Simulation summary

Calculations on the Fe-Ag compound FeAg3 (No. 221) with PBEsol (remark: not the ground state) yield a magnetization M of 0.74 μB per atom.
Calculations on the Li-Ag-In compound Li2AgIn (No. 216) with PBEsol (remark: without LO-TO splitting) yield a maximum zone-center phonon frequency (no LO-TO splitting) of 354 cm⁻¹.
With PBEsol, we obtain for Cu4IBr3 (No. 215) a bulk elastic modulus of 53 GPa.
Calculations on diamond (C) (-1% biaxial strain in the (001) plane) with GFN1-xTB (tight binding) yield a strain energy of 4.262 meV atom⁻¹ and a half-trace of the in-plane stress tensor (compression negative) of -12.44 GPa.
With PBEsol, we obtain for rock-salt CdS (Fm-3m) an atomic volume of 19.7 Å3/atom. Measurements on CdS (F-43m) find a volume of 24.81 Å³/atom (diffraction).
Calculations on TiRuCN (P3m1) with PET-OMat-S (machine-learned potential) (remark: without LO-TO splitting) yield a maximum zone-center phonon frequency (no LO-TO splitting) of 685 cm⁻¹.
Calculations on the indium gallium aluminum antimonide In2GaAlSb4 (No. 111) with PBEsol yield an E_form of -0.08 eV per atom.
With r2SCAN, we obtain for the ruthenium oxide RuO2 (No. 136) (+1% uniaxial strain along [001], other dimensions held) a ρ0λ along c of 16.38 10⁻¹⁶ Ω m², a strain energy of 1.845 meV atom⁻¹ and an axial stress under uniaxial loading (tensile positive) of 5.702 GPa.
With LDA, we obtain for In2SbP (No. 115) an E_mix (ref. InP and InSb, both F-43m) of 48.68 meV atom⁻¹.
Calculations on TaWMoC2 (R3m) with r2SCAN yield a lowest zone-center optical phonon frequency (negative if imaginary) of 84.02 cm⁻¹.
Calculations on zinc blende GaP (No. 216) with MS2 yield an atomic volume of 20.7 Å3/atom. Experiment gives GaP (F-43m) a volume of 20.24 Å³/atom (diffraction).
With EAM (force field), we obtain for Ag (Fm-3m) (+0.75% biaxial strain in the (001) plane) an atomic volume of 17.2 Å3/atom. As measured, unstrained Ag (Fm-3m) has a volume of 17.05 Å³/atom (293 K, diffraction).
With PET-OMAD-S (machine-learned potential), we obtain for Y2SbP (No. 123) a shear modulus (VRH average) of 43.60 GPa, a VRH-averaged elastic modulus E of 109.5 GPa, a largest normal-mode wavenumber at the simulation cell's Brillouin-zone center of 216.3 cm⁻¹, an E_mix (ref. YSb and YP, both Fm-3m) of 108.7 meV atom⁻¹, a VRH Poisson's ratio of 0.255 and a longitudinal wave speed cL in a polycrystal of 4.964 km s⁻¹.
Calculations on Al2BAs3 (No. 156) (+1.2% shear strain between [1-100] and [0001]) with HSE06@PBE yield a calculated band-gap energy of 1.14 eV.
With PET-MAD-S 1.6 (machine-learned potential), we obtain for TaSiGe2 (No. 166) (remark: doubtful: it relaxed to a cell whose proportions differ from the given one's by over 8%) an atomic volume of 16.6 Å3/atom.
Calculations on the magnesium zinc sulfide MgZn2S3 (No. 119) with GLLB-SC yield an electron band mass of 0.24 m₀.
Calculations on Mg2Si (Fm-3m) with r2SCAN+D3(BJ) yield a calculated band-gap energy of 0.43 eV. When it is measured, the band gap is 0.77 eV (cubic).
Calculations on the lithium scandium sulfide LiScS2 (No. 166) with PBEsol yield a calculated band-gap energy of 1.34 eV.
With r2SCAN, we obtain for alpha-GeTe (R3m) (+2% biaxial strain in the (0001) plane, other dimensions held) a calculated smallest valence-to-conduction band gap at the same k-point of 0.902 eV.
With PET-OMat-S (machine-learned potential), we obtain for TiTaC (P3m1) (remark: doubtful: the cell is unstable against strain in DFT) a bulk elastic modulus of 182 GPa.
Calculations on the scandium yttrium gallium nitride ScYGaN3 (No. 156) with PBEsol yield a static εr of 50.0.
With LAK, we obtain for ceria (CeO2) (No. 225) (+1% uniaxial strain along [111]) a strain energy of 0.393 meV atom⁻¹ and an axial stress under uniaxial loading (tensile positive) of 1.304 GPa.
Calculations on MoZr2C2N (No. 156) with PBEsol yield a lowest zone-center optical phonon frequency (negative if imaginary) of 122.6 cm⁻¹.
With TASK, we obtain for rock-salt CsF (Fm-3m) an electron band mass of 0.59 m₀.